Calculated properties

## WSSe [P-3m1], -1.2% uniaxial strain parallel to [1-100]
GFN1-xTB (tight binding) results
minimum optical phonon frequency ω_min at the Γ point (imaginary modes negative): 22.97 cm⁻¹

## Al4PAs3 [Amm2]
GFN1-xTB (tight binding) results
minimum optical phonon frequency ω_min at the Γ point (imaginary modes negative): 48.88 cm⁻¹

## GaAl2B2As5 [Imm2], uniaxial [100] strain of -3%, laterally clamped
r²SCAN results
remark: without LO-TO splitting
highest phonon wavenumber at q = 0 (without LO–TO splitting): 633 cm⁻¹

## Na2TaNbO6 [Amm2]
revPBE results
remark: without LO-TO splitting
highest phonon wavenumber at q = 0 (without LO–TO splitting): 871 cm⁻¹

## BaCd2P2 [P-3m1]
r²SCAN+D3(BJ) results
theoretical direct band gap: 1.125 eV
expt.: band gap = 1.46 eV (powder, photoluminescence)

## NbWS2Se2 [P-6m2], uniaxial [11-20] strain of +3%, laterally clamped
optB88-vdW results
near-Fermi-level density of states (DOS, window half-width ≈ 0.2 eV): 0.457 states/eV per atom

## ZrTaNb4N6 [C2/m], +2% biaxial strain parallel to (100)
r²SCAN results
a: 16.02 Å
cell length b: 3.194 Å
cell parameter along the c axis: 5.544 Å
mass per unit volume: 8.994 g cm⁻³
average nearest-neighbor distance: 2.209 Å
shortest center-to-vertex distance in the Zr coordination polyhedron: 2.189 Å

## Y3TlZnP4 [P-43m]
SevenNet-0 (machine-learned potential) results
minimum optical phonon frequency ω_min at the Γ point (imaginary modes negative): 46.37 cm⁻¹

## Li5VP2O9 [I4/mcm], -0.5% biaxial strain parallel to (100)
GGA-PBE results
cell parameter along the c axis: 7.844 Å
mass per unit volume: 2.860 g cm⁻³
average nearest-neighbor distance: 1.716 Å
shortest center-to-vertex distance in the P coordination polyhedron: 1.546 Å
longest P–neighbour distance in the first coordination sphere: 1.567 Å
strain perpendicular to the (100) plane: 0.309 %

## SnO, freestanding sheet, uniaxial strain of -1.5% parallel to the shortest primitive vector
HSE06@PBE results
theoretical band-gap energy: 3.9 eV

## BaCaNb2O6 [Amm2]
GGA-PBE results
volume per atom: 14 Å³/atom

## Sr2LaRuO6 [R-3], +3% biaxial strain parallel to (11-20)
GGA-PBE results
cell parameter along the c axis: 14.63 Å
mass per unit volume: 5.449 g cm⁻³
average nearest-neighbor distance: 2.134 Å
shortest center-to-vertex distance in the O coordination polyhedron: 1.977 Å
longest O–neighbour distance in the first coordination sphere: 2.012 Å
strain perpendicular to the (11-20) plane: -2.709 %

## LaGdV2O8 [I-4m2]
GGA-PBE results
electron effective mass: 1.17 m_e

## Zr2NbRu3Si3 [Amm2], uniaxial [010] strain of -3%, laterally clamped
GGA-PBEsol results
near-Fermi-level density of states (DOS, window half-width ≈ 0.2 eV): 0.575 states/eV per atom
strain energy per atom: 16.38 meV per atom
axial stress under uniaxial loading (tensile positive): -11.90 GPa

## WMoO6 [P4cc], -2% biaxial strain parallel to (110)
GGA-PBEsol results
a: 5.128 Å
cell parameter along the c axis: 7.816 Å
mass per unit volume: 6.073 g cm⁻³
average nearest-neighbor distance: 1.811 Å
shortest center-to-vertex distance in the O coordination polyhedron: 1.716 Å
longest O–neighbour distance in the first coordination sphere: 1.900 Å

## Pt2ZnAg [P4/mmm], -3% biaxial strain in the (001) plane
GGA-PBEsol results
a: 3.836 Å
cell parameter along the c axis: 3.986 Å
mass per unit volume: 15.95 g cm⁻³
average nearest-neighbor distance: 2.712 Å
shortest center-to-vertex distance in the Ag coordination polyhedron: 2.712 Å
longest Ag–neighbour distance in the first coordination sphere: 2.766 Å